optPBE-vdW gives Cr4AgCdSe8 in F-43m a net magnetic moment of 0.8 μB/atom.
r²SCAN gives body-centered cubic Zr a calculated band gap of 0.0 eV. In the lab, it shows a band gap of 0 eV (β (bcc), metallic, no gap).
HSE06 predicts that Zr3CuP in Cmcm has a calculated band gap of 0.0 eV.
r²SCAN gives Zr3Ti3N in P1 (at 6 GPa) a lattice constant a of 4.871 Å, a lattice constant b of 5.158 Å, a lattice constant c of 5.418 Å, a density of 5.925 g/cm³, a mean distance to the nearest neighbour of 2.130 Å and a shortest distance from Zr to its first shell of neighbours of 2.200 Å.
PBEsol+D3 gives CO2-III in Cmce (at 2 GPa) a volume of 12 Å³/atom. Experiment gives CO2 (Pa-3) at ambient pressure a volume of 14.82 Å³/atom (150 K, diffraction).
HSE06 predicts that AuZrPO5 in C2/c has a calculated band gap of 4.0 eV.
HSE06 predicts that Li2MnSiSe4 in I-4 has a calculated band gap of 3.4 eV.
MACE-MPA-0 (machine-learned potential) gives Ta11W in Cmmm a formation energy of 0.0 eV/atom.